First-principles data

- Sr4As2BrI (space group R-3m): HSE06 volume 34.9 Å^3/atom
- In2Al2SeTe3 (space group P3m1): vdW-DF volume 35.7 Å^3/atom
- Tl2Ga2AlAs5 (space group R3m): PBEsol volume 25.6 Å^3/atom
- SrCaSeTe (space group R3m): PET-OMat-S+D3(BJ) (machine-learned potential) volume 30.6 Å^3/atom
- TiTa2CN2 (space group P-3m1): PET-OMAD-S (machine-learned potential) volume 10.3 Å^3/atom
- Li2ScBS4 (space group I-4): PET-OMAD-S (machine-learned potential) volume 18.6 Å^3/atom
- B7N2P4As (space group R3m): r²SCAN volume 10.4 Å^3/atom
- beta-MoGe2 (space group I4/mmm), -0.8% uniaxial strain along [001]: HSE06 volume 14.8 Å^3/atom [observed: unstrained MoGe2 (Pnma): volume = 15.65 Å³/atom (diffraction)]
- Y4O4IBr3 (space group Cm): r²SCAN+D3(BJ) volume 21.7 Å^3/atom
- Ca2ZnCd3Ga2Al2 (space group C2): r²SCAN volume 21.5 Å^3/atom
- lithium cadmium gallium telluride (LiCd2GaTe4) (space group I-42m), at 6 GPa: AM05 volume 28.1 Å^3/atom
- BaZrO3 (BZO) (space group R-3c): SG4 volume 14.6 Å^3/atom [observed: BaZrO3 (Pm-3m): volume = 14.73 Å³/atom (diffraction)]
- calcite CaCO3 (space group R-3c), +0.75% biaxial strain in the (10-10) plane: PET-MAD-S 1.6 (machine-learned potential) volume 12.4 Å^3/atom [observed: unstrained CaCO3 (R-3c): volume = 12.23 Å³/atom (298 K, diffraction)]
- Ge3Si2 (space group I41/amd): MACE-MPA-0 (machine-learned potential) volume 22.0 Å^3/atom
- K2InGaH4 (space group Amm2): HSE06 (remark: doubtful: two programs disagree under PBEsol) volume 20.4 Å^3/atom
- radium strontium oxide (RaSrO2) (space group R-3m): SCAN+rVV10 volume 19.9 Å^3/atom
- TiTa2VC2 (space group Pm): PBEsol volume 12.6 Å^3/atom
- MgSiO3 (magnesium metasilicate) (space group C2/m), under biaxial strain of +0.8% in the (001) plane: optB88-vdW volume 10.4 Å^3/atom [observed: unstrained MgSiO3 (Pbca): volume = 10.41 Å³/atom (diffraction)]
- Ir2PtZn4 intermetallic (space group Cmmm): r²SCAN volume 15.0 Å^3/atom
- titanium gold nitride (Ti3AuN) (space group Pm-3m): r²SCAN volume 14.0 Å^3/atom
- PtAg5 intermetallic (space group P2/m): MACE-MPA-0 (machine-learned potential) volume 17.5 Å^3/atom
- MgHfAgZn intermetallic (space group F-43m): HSE06 volume 18.2 Å^3/atom
- Ag2AuZn3 intermetallic (space group R-3m): r²SCAN volume 16.0 Å^3/atom
- cesium rubidium nickel oxide (CsRb3Ni2O4) (space group Amm2): SevenNet-l3i5 (machine-learned potential) volume 24.7 Å^3/atom